According to rev-vdW-DF2, HgPbSSe in P3m1 has a density of 6.578 g/cm³, a mean distance to the nearest neighbour of 2.686 Å, a lattice constant a of 4.387 Å, a lattice constant c of 7.857 Å and a mean distance from the Hg site to its 4 nearest neighbours of 2.669 Å. According to DFT-LDA, NbRu2IrO8 in Cmm2 has a density of 8.062 g/cm³, a mean distance to the nearest neighbour of 1.945 Å, a lattice constant a of 6.410 Å, a lattice constant b of 6.537 Å, a lattice constant c of 6.049 Å and a mean distance from the Nb site to its 6 nearest neighbours of 1.984 Å. According to DFT (PBEsol), alpha-tin in Fd3̄m has a density of 5.654 g/cm³, a mean distance to the nearest neighbour of 2.829 Å, a lattice constant a of 6.534 Å and a mean distance from the Sn site to its 4 nearest neighbours of 2.829 Å. Experimentally, it has a density of 5.765 g/cm³ (diamond, 293 K) and a = 6.46 Å (α). At the DFT (r2SCAN) level, Hg₃Zn₃OTe₅ in P3m1 shows a density of 6.906 g/cm³, a mean distance to the nearest neighbour of 2.579 Å, a lattice constant a of 4.347 Å, a lattice constant c of 21.33 Å and a mean distance from the O site to its 4 nearest neighbours of 2.442 Å. At the DFT (PBE) level, Na₄Ca₂CS₂ in P4/mmm shows a density of 1.968 g/cm³, a mean distance to the nearest neighbour of 2.624 Å, a lattice constant a of 5.187 Å, a lattice constant c of 7.786 Å and a mean distance from the Ca site to its 2 nearest neighbours of 2.593 Å. At the PBE+D3(BJ) level, AlB₅N₅As in Cm shows a density of 2.546 g/cm³, a mean distance to the nearest neighbour of 1.535 Å, a lattice constant a of 13.12 Å, a lattice constant b of 2.527 Å, a lattice constant c of 10.93 Å and a β of the conventional cell of 125.6 °. According to r²SCAN+rVV10, Ge2BiGaSe5 in P3m1 has a density of 6.219 g/cm³, a mean distance to the nearest neighbour of 2.657 Å, a lattice constant a of 3.873 Å, a lattice constant c of 16.83 Å and a mean distance from the Se site to its first shell of neighbours of 2.802 Å. According to DFT (PBEsol), PdCd₂ in I4/mcm has a density of 9.541 g/cm³, a mean distance to the nearest neighbour of 2.759 Å, a lattice constant a of 6.391 Å, a lattice constant c of 5.646 Å and a mean distance from the Cd site to its 15 nearest neighbours of 3.209 Å. At the PBE+D3(BJ) level, black arsenic shows a density of 5.726 g/cm³, a mean distance to the nearest neighbour of 2.489 Å, a lattice constant a of 3.752 Å, a lattice constant b of 10.82 Å, a lattice constant c of 4.280 Å and a mean distance from the As site to its 3 nearest neighbours of 2.505 Å. As measured, As (Cmce) has a density of 5.577 g/cm³ (arsenolamprite (orthorhombic, black phosphorus type), calculated from X-ray cell, natural mineral) and a = 3.64, b = 11.09, c = 4.46 Å (orthorhombic black-phosphorus type, X-ray diffraction, on the paper's own axes). According to DFT (PBE), In₃AlN₄ in Pm has a density of 6.093 g/cm³, a mean distance to the nearest neighbour of 2.039 Å, a lattice constant a of 5.610 Å, a lattice constant b of 3.449 Å, a lattice constant c of 6.021 Å and a β of the conventional cell of 90.22 °. At the DFT (r2SCAN) level, NbIrCo₂ in P4/mmm shows a density of 13.01 g/cm³, a mean distance to the nearest neighbour of 2.625 Å, a lattice constant a of 3.731 Å, a lattice constant c of 3.695 Å and a mean distance from the Nb site to its 12 nearest neighbours of 2.630 Å. According to DFT (PBE), Co5Rh in Pmm2 has a density of 9.513 g/cm³, a mean distance to the nearest neighbour of 2.491 Å, a lattice constant a of 2.573 Å, a lattice constant b of 12.28 Å, a lattice constant c of 4.394 Å and a mean distance from the Co site to its 12 nearest neighbours of 2.535 Å. At the DFT (PBEsol) level, rock-salt lead telluride in Fm3̄m shows a density of 8.319 g/cm³, a mean distance to the nearest neighbour of 3.221 Å, a lattice constant a of 6.442 Å and a mean distance from the Pb site to its 6 nearest neighbours of 3.221 Å. As measured, it has a density of 8.164 g/cm³ (altaite, 293 K) and a = 6.462 Å (298 K). At the DFT (PBE) level, Cd₅Zn₃S₈ in Cm shows a density of 4.440 g/cm³, a mean distance to the nearest neighbour of 2.437 Å, a lattice constant a of 26.67 Å, a lattice constant b of 4.046 Å, a lattice constant c of 7.062 Å and a β of the conventional cell of 95.32 °. At the DFT (PBE) level, Li₂MgNb₂O₇ in I4/mmm shows a density of 3.954 g/cm³, a mean distance to the nearest neighbour of 2.027 Å, a lattice constant a of 3.928 Å, a lattice constant c of 18.29 Å and a mean distance from the Mg site to its 12 nearest neighbours of 2.689 Å. According to DFT (PBEsol), Pb₂SeTe in P4̄m2 has a density of 6.051 g/cm³, a mean distance to the nearest neighbour of 2.982 Å, a lattice constant a of 4.962 Å, a lattice constant c of 6.923 Å and a mean distance from the Pb site to its 4 nearest neighbours of 3.028 Å. According to DFT (PBE), ZnGa₂S₄ (zinc thiogallate) in Aem2 has a density of 3.619 g/cm³, a mean distance to the nearest neighbour of 2.310 Å, a lattice constant a of 7.609 Å, a lattice constant b of 7.595 Å and a lattice constant c of 10.58 Å. Measurements on ZnGa2S4 (thiogallate, I-4) find a density of 3.8 g/cm³. At the DFT (PBEsol) level, FeCoPdNi in Pmmm shows a density of 9.862 g/cm³, a mean distance to the nearest neighbour of 2.527 Å, a lattice constant a of 3.562 Å, a lattice constant b of 3.584 Å, a lattice constant c of 3.691 Å and a mean distance from the Pd site to its 12 nearest neighbours of 2.555 Å. According to DFT (PBE), SrCd₃O₄ in Pm3̄m has a density of 6.986 g/cm³, a mean distance to the nearest neighbour of 2.440 Å, a lattice constant a of 4.880 Å and a mean distance from the Cd site to its 6 nearest neighbours of 2.440 Å. According to DFT (PBEsol), Cs₂SnGeBr₆ in P4/mmm has a density of 4.348 g/cm³, a mean distance to the nearest neighbour of 3.005 Å, a lattice constant a of 5.642 Å, a lattice constant c of 11.24 Å and a mean distance from the Br site to its 2 nearest neighbours of 2.817 Å. According to DFT (PBE), CuCo7 in Cmm2 has a density of 9.001 g/cm³, a mean distance to the nearest neighbour of 2.474 Å, a lattice constant a of 5.001 Å, a lattice constant b of 8.097 Å, a lattice constant c of 4.339 Å and a mean distance from the Cu site to its 12 nearest neighbours of 2.500 Å. At the DFT (PBE) level, L10 CoPd shows a density of 10.28 g/cm³, a mean distance to the nearest neighbour of 2.658 Å, a lattice constant a of 2.672 Å, a lattice constant c of 3.740 Å and a mean distance from the Co site to its 12 nearest neighbours of 2.663 Å. At the DFT (PBEsol) level, FeCr2O4 in Fd-3m (+1% uniaxial strain along [110]) shows a density of 5.240 g/cm³, a mean distance to the nearest neighbour of 1.958 Å, a shortest distance from O to its first shell of neighbours of 1.948 Å, a longest distance from O to its first shell of neighbours of 1.987 Å and a mean transverse strain of -0.332 %. In the lab, unstrained FeCr2O4 (chromite, Fd-3m) shows a density of 5.086 g/cm³ (at STP). According to DFT (PBEsol), NbMoSi₄ in Cmmm has a density of 6.016 g/cm³, a mean distance to the nearest neighbour of 2.640 Å, a lattice constant a of 4.561 Å, a lattice constant b of 7.995 Å, a lattice constant c of 4.560 Å and a mean distance from the Nb site to its 10 nearest neighbours of 2.645 Å. According to PBE+D3(BJ), BeBr₂ (beryllium bromide) in Ibam has a density of 3.523 g/cm³, a mean distance to the nearest neighbour of 2.194 Å, a lattice constant a of 5.521 Å, a lattice constant b of 10.45 Å, a lattice constant c of 5.517 Å and a mean distance from the Br site to its 2 nearest neighbours of 2.194 Å. Experiment gives it a density of 3.47 g/cm³ (298 K) and a = 5.569, b = 10.405, c = 5.543 Å (diffraction, on the paper's own axes). At the DFT (PBEsol) level, WTeO₆ in Fm3̄m shows a density of 6.273 g/cm³, a mean distance to the nearest neighbour of 1.889 Å and a lattice constant a of 7.556 Å. At the DFT (r2SCAN) level, TaNb3P4 in Imm2 shows a density of 7.600 g/cm³, a mean distance to the nearest neighbour of 2.538 Å, a lattice constant a of 3.328 Å, a lattice constant b of 13.29 Å, a lattice constant c of 5.766 Å and a mean distance from the P site to its 6 nearest neighbours of 2.540 Å. According to DFT (PBEsol), Sc3MoN in Pm-3m has a density of 4.949 g/cm³, a mean distance to the nearest neighbour of 2.354 Å, a lattice constant a of 4.347 Å and a mean distance from the Mo site to its 12 nearest neighbours of 3.074 Å. At the DFT (PBEsol) level, ZnHgSSe in P3m1 shows a density of 6.572 g/cm³, a mean distance to the nearest neighbour of 2.407 Å, a lattice constant a of 4.059 Å, a lattice constant c of 6.676 Å and a mean distance from the Zn site to its 4 nearest neighbours of 2.430 Å. According to DFT (PBEsol), Cu₄GaNbO₈ in I4̄m2 has a density of 5.646 g/cm³, a mean distance to the nearest neighbour of 1.879 Å, a lattice constant a of 5.629 Å, a lattice constant c of 10.11 Å and a mean distance from the Nb site to its 4 nearest neighbours of 1.861 Å. According to DFT (PBEsol), Sr₃HfTiO₇ in I4mm has a density of 6.085 g/cm³, a mean distance to the nearest neighbour of 2.123 Å, a lattice constant a of 4.006 Å, a lattice constant c of 20.45 Å and a mean distance from the Hf site to its 6 nearest neighbours of 2.030 Å. According to DFT (PBEsol), Ta₂WSi₆ in C222 has a density of 9.423 g/cm³, a mean distance to the nearest neighbour of 2.546 Å, a lattice constant a of 4.699 Å, a lattice constant b of 8.215 Å, a lattice constant c of 6.521 Å and a mean distance from the W site to its 10 nearest neighbours of 2.661 Å.